DFT results

crystal, symmetry, case, method, remark, result, measured
GaSe, I4/mmm, -, PET-OMat-S (machine-learned potential), -, volume 21.1 Å³ per atom, GaSe (P63/mmc): volume = 24.13 Å³/atom (diffraction)
Fe4CoIn5, P4/mmm, -, PBEsol, doubtful, density of states within about 0.2 eV of the Fermi level 1.146 states/eV per atom; spin polarisation near the Fermi level -60.18 %; largest spin moment on one atom 2.104 μB; magnetocrystalline anisotropy (positive for an easy axis) -0.032 meV/atom; magnetocrystalline anisotropy per volume (positive for an easy axis) -0.337 MJ/m³; orbital moment of the most magnetic element 0.103 μB, -
RbKTiCl₆, I4̄, keeping the RbKZrCl₆ lattice, PBEsol, -, calculated band gap 2.22 eV, -
ordered In₀.₅Al₀.₅Sb₀.₂₅As₀.₇₅, Cmmm, -, rMS-RPBEl, -, formation energy -0.03 eV per atom, -
FeNiAs, P6̄2m, collinear up-up-down state, optB86b-vdW, -, magnetic moment 0.14 μB per atom, -
Ir₇Sn, Fm3̄m, -, PBEsol, -, volume 14.6 Å³ per atom, -
C6H2B2Cl2O4, P-1, -, HSE06+D3(BJ), -, calculated smallest direct gap 4.628 eV, -
Mg₆MnAs₂, P6̄2m, under uniaxial strain of -1.5% in the [0001] direction, PBEsol+DMFT, -, largest lasting moment of a d shell in the paramagnet 3.109 μB; largest instantaneous moment of a d shell 3.235 μB, -
In₂Ga₂BAs₅, Cm, under uniaxial strain of +1% in the [100] direction, HSE06, -, volume 22.9 Å³ per atom, -
CsSrBi, P4/nmm, -, PBEsol, doubtful, mean electronic relative permittivity 7.075; long-wavelength refractive index (mean over directions) 2.660, -
Hf₂Ir₂CoNiAl₂, P4̄m2, -, mBEEF, -, density of states within about 0.2 eV of the Fermi level 0.421 states/eV per atom; spin polarisation near the Fermi level 31.04 %; largest spin moment on one atom 1.446 μB, -
GaS, R3̄m, "(101̄0) in-plane biaxial strain of +2%, no out-of-plane cell relaxation", vdW-DF, -, hole mass (harmonic mean over directions) 0.592 m_e, -
Ba3RuFe2Se9, P-3m1, -, OFR2, doubtful: it includes the strain energy of another functional's geometry, formation energy -0.87 eV per atom, -
H₃CdSBr₃, P1, keeping the H₃CdSI₃ lattice, B1WC, -, calculated smallest direct gap 3.806 eV, -
BaCdTiSe4, P21/m, "+2% biaxial strain in the (100) plane, other dimensions held", EV93, -, hole mass (harmonic mean over directions) 1.278 m_e, -
Ba₃PbW₂O₆F₈, P1, keeping the Ba₃CaW₂O₆F₈ lattice, LDA, doubtful, electron effective mass 2.36 electron masses, -